ordered PbSn₂S₁.₅Se₁.₅ (P-3m1, No. 164) by MACE-MPA-0 (machine-learned potential) → volume 27.2 Å³/atom
MgCaSr₂Cl₈ (Immm, No. 71) by DFT-r2SCAN → volume 29.1 Å³/atom
Ba₂SiO₄ (P2₁/m, No. 11) by DFT-PBEsol → volume 17.3 Å³/atom; vs expt.: Ba2SiO4 (Pnma): volume = 15.84 Å³/atom (diffraction)
Sn₂VO₆ (C2/m, No. 12) by HISS → volume 11.5 Å³/atom
FeRuTi₆ (I4/mmm, No. 139) by DFT-r2SCAN → volume 15.4 Å³/atom
RbNa2AuO2 (Pnnm) by DFT-r2SCAN → volume 18.8 Å³/atom; vs expt.: volume = 18.90 Å³/atom (diffraction)
LuLaO₃ (P3m1, No. 156) by DFT-PBEsol → volume 14.3 Å³/atom
NiFeGe₄ (Cmmm, No. 65) by PET-OMat-S (machine-learned potential) → volume 17.3 Å³/atom